DFT results

r2SCANh predicts that BeHg4S5 (I-4) has a calculated smallest direct gap of 1.164 eV. DD-r2SCANH+SOC predicts that tetragonal ordered Rb0.5Li0.5Cl (No. 129) (uniaxial [001] strain of +0.8%) has a calculated smallest direct gap of 8.699 eV. DD-RSH-CAM predicts that monoclinic F1 Sc1 Se1 (No. 12) (at the lattice parameters of InSeF) has a calculated smallest direct gap of 4.464 eV. DFT-r2SCAN predicts that trigonal Mg3 S1 Te2 (No. 164) has a calculated smallest direct gap of 1.911 eV. DFT-PBEsol gives BaAgP (I41md) a calculated smallest direct gap of 0.228 eV. DFT-HSE06 gives orthorhombic Ge3 Se1 Sn2 Te4 (No. 44) a calculated smallest direct gap of 0.466 eV. WC gives cubic ordered Sc0.75Al0.25N (No. 221) (under 15 GPa pressure) a calculated smallest direct gap of 0.172 eV. HSE12s predicts that trigonal Al3 Ga1 N2 P2 (No. 156) ((0001) biaxial strain, ε∥ = +4.5%, ε⊥ = 0) has a calculated smallest direct gap of 0.280 eV. PBE0 predicts that rhombohedral Li1 Mg1 N3 O6 (No. 160) has a calculated smallest direct gap of 4.989 eV. DFT-PBEsol predicts that monoclinic S4 Te3 Y4 (No. 12) (+3.6% [100]/[010] shear strain) has a calculated smallest direct gap of 1.351 eV. DFT-HSE06 gives tetragonal Ba2 Ca4 Ge1 Si3 Sr2 (No. 107) a calculated smallest direct gap of 0.754 eV and a hole effective mass (harmonic mean over directions) of 0.419 m0. HSEsol+SOC predicts that Cd4S3Te (Cm) (-1% uniaxial strain along [100]) has a calculated smallest direct gap of 1.162 eV, an elastic strain energy of 0.398 meV per atom and a uniaxial stress σ (positive in tension) of -0.474 GPa. DFT-HSE06 predicts that tetragonal Al2 As2 Ga1 P1 (No. 119) (ε_biax = +1.2% in the (001) plane) has a calculated smallest direct gap of 2.076 eV. DFT-PBEsol predicts that orthorhombic In1 N3 Sc2 (No. 71) has a calculated smallest direct gap of 1.575 eV. Experimentally, SiC (3C, F-43m) has a smallest direct gap of 6.0 eV (298 K). DFT-HSE06 predicts that 15R-SiC has a calculated smallest direct gap of 4.269 eV. WC gives Cu2GaAlSe4 (I-42m) a calculated smallest direct gap of 0.162 eV. Experiment gives In0.6Al0.4P (alloy, P63mc) a band gap of 2.23 eV (nanostructure, 300 K, photoluminescence). sX-LDA predicts that orthorhombic ordered In0.6Al0.4P (No. 44) has a calculated smallest direct gap of 1.741 eV. DFT-PBEsol predicts that Ga2AlP3 (P3m1) has a calculated smallest direct gap of 1.879 eV. GLLB-SC gives orthorhombic Se2 Te1 Zn3 (No. 44) a calculated smallest direct gap of 1.716 eV. SOGGA predicts that β-PbO2 (No. 136) (uniaxial [100] strain of -1.5%) (remark: doubtful: the cells may differ in a second way, such as a distortion that only some of them made, so their differences needn't come from the stated change) has a calculated smallest direct gap of 0.302 eV. DD-RSH-CAM predicts that Ca5B3O9F (Cm) (at 4 GPa) has a calculated smallest direct gap of 8.669 eV. DD-r2SCANH predicts that Al2TeSe4 (I4/m) (+1% biaxial strain in the (001) plane) has a calculated smallest direct gap of 2.743 eV. DD-r2SCANH predicts that tetragonal As1 Ca4 Cl1 Te2 (No. 139) has a calculated smallest direct gap of 2.731 eV. DFT-HSE06 predicts that Al6As5Sb (P3m1) has a calculated smallest direct gap of 1.349 eV. DFT-PBEsol gives trigonal Be3 Cd1 S6 Zn2 (No. 156) a calculated smallest direct gap of 1.919 eV. DFT-HSE06 predicts that tetragonal Ag1 K1 O1 (No. 129) has a calculated smallest direct gap of 1.167 eV. DFT-PBEsol predicts that cubic F6 Mg1 Pd1 (No. 225) has a calculated smallest direct gap of 1.355 eV. BEEF-vdW gives orthorhombic Ag1 S1 Se1 Y1 (No. 35) a calculated smallest direct gap of 1.062 eV. GLLB-SC gives GeSi2 (I-4m2) a calculated smallest direct gap of 1.004 eV. Measurements on Ca1 O1 S1 Zn1 (P63mc) find a band gap of 4.27 eV (powder, diffuse reflectance). SCAN0 gives hexagonal Ca1 O1 S1 Zn1 (No. 186) a calculated smallest direct gap of 5.067 eV. GW (G0W0@HSE06) gives cubic Ir1 P1 S1 (No. 198) (uniaxial ε_[001] = +3.6%, ε⊥ = 0) a calculated smallest direct gap of 3.200 eV. DFT-HSE06 predicts that monoclinic Cd2 Mg2 S1 Te3 (No. 8) (under 0.5 GPa pressure) has a calculated smallest direct gap of 2.083 eV.